{"formula": "Mg3PAs", "sg": "Pmm2", "case": "+3% biaxial strain in the (001) plane", "xc": "PBEsol", "volume [Å³/atom]": 24}
{"formula": "alpha-GeSe", "xc": "LDA", "remark": "doubtful: the gap is so narrow that the bands may be crossed or inverted", "calculated band gap [eV]": 0.1, "experimental value": "band gap 1.16 eV (orthorhombic)"}
{"formula": "ordered MgS0.5Te0.5", "sg": "P4/mmm", "xc": "HSE03", "calculated band gap [eV]": 1.6}
{"formula": "Ag4CuInSn2", "sg": "Pm", "case": "biaxial ε∥ = -1%, (010) plane", "xc": "r2SCAN", "remark": "doubtful", "strain energy [meV per atom]": 1.140}
{"formula": "CdI2", "case": "sheet", "xc": "LDA", "ionization potential (IP) [eV]": 6.6}
{"formula": "GaB3N2P2", "sg": "Pmm2", "xc": "optB86b-vdW", "calculated min. direct gap [eV]": 1.448}
{"formula": "LuAgNi6O8", "sg": "R-3", "xc": "PBE+U", "unit cell dimension a [Å]": 8.092, "c lattice constant [Å]": 9.611}
{"formula": "PbSeO3", "case": "2D form, isotropic in-plane strain of -0.75%", "xc": "PET-MAD-S 1.6 (machine-learned potential)", "strain energy [meV per atom]": 0.360, "mean in-plane stress (σxx + σyy)/2 (negative in compression) [N/m]": -0.196}
{"formula": "In8Te2Se5S", "case": "sheet, +3% uniaxial strain in its plane, at right angles to a shortest lattice vector", "xc": "PBEsol", "resulting in-plane strain in the transverse direction [%]": -0.751}
{"formula": "Ba2NiB6O12", "sg": "R-3", "xc": "PBEsol", "enthalpy of formation [eV/atom]": -2.5}
{"formula": "CuAlTe2", "sg": "P3m1", "case": "(0001) plane strained biaxially by -3%, remaining dimensions unchanged", "xc": "PET-OMAD-S (machine-learned potential)", "remark": "without LO-TO splitting", "highest Γ-point phonon frequency [cm⁻¹]": 386}
{"formula": "L10 FePt", "sg": "P4/mmm", "xc": "PBE", "remark": "without LO-TO splitting", "highest Γ-point phonon frequency [cm⁻¹]": 226}
{"formula": "Na2TaNbO6", "sg": "P4/m", "xc": "PBE", "electron effective mass [m_0]": 0.43}
{"formula": "TiMo", "sg": "Cmmm", "case": "-0.8% uniaxial strain along [010]", "xc": "PBE", "maximum distance from Mo to its first-shell neighbors [Å]": 3.184, "average lateral strain [%]": 0.302}
{"formula": "AlNbO4", "sg": "P2_1/c", "xc": "PBE", "volume [Å³/atom]": 10}
{"formula": "HfZr2TiO8", "sg": "C222", "case": "-1% uniaxial strain along [100]", "xc": "PBEsol", "remark": "doubtful", "harmonic average of the effective mass of holes over crystal directions [m_0]": 2.922}
{"formula": "ordered PbSe0.5Te0.5", "sg": "R-3m", "xc": "PBEsol", "volume [Å³/atom]": 31}
{"formula": "ε-Cu3Sn", "sg": "Pmmn", "case": "biaxial ε∥ = +2.4%, (001) plane", "xc": "PBEsol", "maximum distance from Sn to its first-shell neighbors [Å]": 2.791, "out-of-plane strain normal to (001) [%]": -3.184}
{"formula": "orthorhombic perovskite BaTiO3", "xc": "HSE06", "calculated min. direct gap [eV]": 3.990, "experimental value": "BaTiO3 (tetragonal, P4mm): smallest direct gap 3.13 eV (single crystal, 298 K, from k^2 extrapolation, optical absorption edge)"}
{"formula": "Ba2ZrSnO6", "sg": "P4/mmm", "case": "+3% uniaxial strain along [001], other dimensions held", "xc": "PBEsol", "strain energy [meV per atom]": 10.64, "σ_uniaxial (tensile > 0) [GPa]": 7.898}
{"formula": "MgCd2", "sg": "C2/m", "case": "biaxial ε∥ = -1%, (001) plane", "xc": "MACE-MPA-0 (machine-learned potential)", "strain energy [meV per atom]": 0.794, "mean in-plane stress σ∥ (positive = tensile) [GPa]": -0.590}
{"formula": "antifluorite Na2Se", "sg": "Fm-3m", "case": "biaxial ε∥ = +2%, (110) plane", "xc": "HSE06@PBE", "calculated min. direct gap [eV]": 2.811}
{"formula": "NaLiMg2F6", "sg": "Amm2", "case": "at 2.5 GPa", "xc": "r2SCAN", "harmonic average of the effective mass of holes over crystal directions [m_0]": 2.284}
{"formula": "HfSiTe", "sg": "P4/nmm", "case": "uniaxial strain ∥ [110]: -3%", "xc": "PBE+D3(BJ)", "average lateral strain [%]": 1.305}
{"formula": "wurtzite Si0.5Ge0.5", "xc": "HSE03+SOC", "calculated min. direct gap [eV]": 0.898}
{"formula": "SnGeSi2O8", "sg": "C2/m", "xc": "PBEsol", "harmonic average of the effective mass of holes over crystal directions [m_0]": 1.302, "GH [GPa]": 146.2, "isotropic Young's modulus in the Voigt–Reuss–Hill (VRH) scheme [GPa]": 367.3, "Poisson's ratio νH in the Hill approximation": 0.256, "polycrystalline longitudinal sound velocity [km s⁻¹]": 8.919}
{"formula": "NaCl-type LuS", "xc": "PET-MAD-S 1.6 (machine-learned potential)", "volume [Å³/atom]": 19, "experimental value": "volume 19.12 Å³/atom (diffraction)"}
{"formula": "Pd4GeV", "sg": "P-6m2", "xc": "LDA", "total magnetic moment per atom [μB/atom]": 0.3}
{"formula": "Pt3NiSi4", "sg": "Pm", "case": "-1.5% biaxial strain in the (001) plane, other dimensions held", "xc": "MACE-MPA-0 (machine-learned potential)", "strain energy [meV per atom]": 8.454, "mean in-plane stress σ∥ (positive = tensile) [GPa]": -6.528}
{"formula": "stannite Cu2ZnSnSe4", "case": "biaxial ε∥ = +0.8%, (001) plane", "xc": "LDA", "strain energy [meV per atom]": 0.618, "mean in-plane stress σ∥ (positive = tensile) [GPa]": 0.599}
{"formula": "Pb4C3Ge", "sg": "P3m1", "xc": "r2SCAN+rVV10+SOC", "density of states N(E) averaged over approximately EF ± 0.2 eV [states/eV per atom]": 0.277}
{"formula": "EuZnBr4", "sg": "I4_1/a", "xc": "PBE+U", "volume [Å³/atom]": 31}